* (110)-oriented ordered PtCd0.5Zn0.5 surface (space group #123), d_slab = 6.1 Å: r²SCAN ⟨d_NN⟩ 2.654 angstrom, height difference between the highest and lowest nuclei in the film 4.534 angstrom, shortest nearest-neighbor distance 2.519 angstrom
* ordered W0.5Mo0.5SSe (space group #6), ultrathin sheet, number of layers: 2: PET-OMAD-S+D3(BJ) (machine-learned potential) cleaving energy 0.9 J/m^2
* Ti2CN (space group #166), nitrogen-site phosphorus, substituted fraction x = 1/7: GGA-PBEsol average DOS within approximately ±0.4 eV of the Fermi level 0.322 states/eV per atom
* (100)-oriented ZrTiCoSi2 surface (space group #119), d_slab = 3.8 Å: r²SCAN (remark: doubtful: it includes the strain energy of another functional's geometry) surface energy γ 1.8 J/m^2
* ScAlO3 (space group C2/m): MACE-MPA-0 (machine-learned potential) formation energy -3.4 eV atom⁻¹
* MnSe (space group #166), neutral manganese vacancy, cell size N_atoms = 28: GGA-PBE (remark: doubtful: the moment doesn't fit the electron count, so bands are partly filled on this k-mesh) net spin magnetisation per cell 3.803 μB, largest on-site spin moment 4.144 μB
* PdNiSi2 (space group #31): DFT-LDA mean atomic volume 13 Å³ per atom
* (100)-oriented GeSc2Se2Te2 surface (space group #44), d_slab = 5.6 Å: DFT-LDA surface energy γ 0.3 J/m^2
* (001)-oriented rutile-type ZrO2 surface, d_slab = 4.8 Å: rigid-ion Morse (force field) surface energy γ 3.1 J/m^2; vs measured: ZrO2 (monoclinic, P21/c): mean surface energy 2.9 J/m² (surface enthalpy, hydrated surface, averaged over facets, calorimetry on nanoparticles)
* ordered W0.5Mo0.5Se1.75Te0.25 (space group #156), neutral hydrogen at an interstitial site, cell size N_atoms = 36: PBE+D3(BJ) (remark: doubtful) net spin magnetisation per cell 0.187 μB, largest on-site spin moment 0.030 μB
* GeSi2N4 (space group #160): HSE06@PBE calculated widest gap in the density of states around E_F 3.755 eV, calculated HOMO-LUMO energy gap ΔE_HL 3.755 eV
* (010)-oriented ordered Ge0.5Si0.5O2 surface (space group #65), d_slab = 15.3 Å: PBEsol+D3(BJ) ionization potential 7.7 eV
* TiPtSe3Te (space group #6), ultrathin sheet, 1-layer-thick film: r²SCAN+D3(BJ) (remark: doubtful) EA 4.9 eV
* ordered In0.2Ga0.8P (space group #8): HSE06@PBE calculated min. direct gap 2.263 eV
* ordered Mg2Si0.5Ge0.5 (space group #123): PET-MAD-S 1.6 (machine-learned potential) bulk modulus B 58 GPa
* (10-10)-oriented WZ AlAs surface, d_slab = 3.4 Å: HSE calculated min. direct gap 3.343 eV; vs measured: bulk AlAs (F-43m): smallest direct gap 3.02 eV (298 K, at zone centre)
* (010)-oriented ordered NbAs0.5P0.5 surface (space group #44), d_slab = 5.1 Å: GGA-PBE surface energy γ 2.5 J/m^2
* cubic BaSnO3 (space group #221): GGA-PBEsol lattice parameter along the a axis 4.128 angstrom; vs measured: a = 4.116 Å (cubic perovskite)
* Zr2HfNbO8 (space group #121): SevenNet-0 (machine-learned potential) highest zone-center phonon frequency of the computed cell 609.6 cm-1
* CuSn4 (space group #68): GGA-PBE lattice parameter along the a axis 6.396 angstrom, lattice constant b 12.04 angstrom, c lattice constant 6.383 angstrom, density 7.277 g/cm^3, ⟨d_NN⟩ 2.803 angstrom, shortest nearest-neighbor distance 2.803 angstrom
* ThB6 (space group Pm-3m), neutral H interstitial, 28-atom cell: MS2 average DOS within approximately ±0.4 eV of the Fermi level 0.214 states/eV per atom
* (100)-oriented ordered Hf0.25Zr0.25Ti0.5O2 surface (space group #44), d_slab = 10.1 Å: SCAN ionization potential 7.4 eV
* Ag3In, (111)-oriented film, about 10 Å thick, with bismuth in place of the outermost indium: GGA-PBEsol ⟨d_NN⟩ 2.865 angstrom, geometric thickness (center to center of the outermost atoms) 8.301 angstrom, nearest-neighbor distance between a substituted site and the rest of the film 2.998 angstrom
* AlInGa2O6 (space group R3), Hg substituting for Al, 1 in 4: SevenNet-0 (machine-learned potential) energy of substitution 8.4 eV
* ordered HgSe0.125S0.125Te0.75 (space group #38): GGA-PBEsol formation energy referenced to the I-42m phases of Hg4STe3 and Hg4SeTe3 0.646 meV atom⁻¹
* Ga2AsSb (space group P3m1), neutral Ga interstitial, 36-atom cell, from the pure elements: r²SCAN defect formation energy 2.0 eV
* HfPtSi (space group #62): PET-OMat-S (machine-learned potential) mean atomic volume 16 Å³ per atom; vs measured: volume 15.91 Å³/atom (diffraction)
* wurtzite GaAs (space group P63mc), (11-20) surface, 10.2 Å film: PBE0@PBE calculated band gap 2.5 eV; vs measured: bulk GaAs (F-43m): band gap 1.42 eV (300 K, bulk)
* (11-20)-oriented hcp Rh surface, d_slab = 6.8 Å: GGA-PBE calculated band gap 0.0 eV; vs measured: bulk Rh (Fm-3m): band gap 0 eV (a metal, no gap)
* In6P4SbAs (space group #6): PET-OMat-S (machine-learned potential) Voigt–Reuss–Hill shear modulus 27.09 GPa, E_VRH 68.95 GPa, highest zone-center phonon frequency of the computed cell 301.4 cm-1, formation energy referenced to the Pm phases of In3P2As and In3P2Sb 4.069 meV atom⁻¹
* TaNb3CN3 (space group #99), tantalum-site tungsten, substituted fraction x = 1/4: GGA-PBE (remark: doubtful: it includes the strain energy of another functional's geometry) energy of substitution 2.1 eV
* (0001)-oriented beta-MoSi2 surface (space group #180), d_slab = 8.8 Å: GGA-PBE surface energy γ 2.0 J/m^2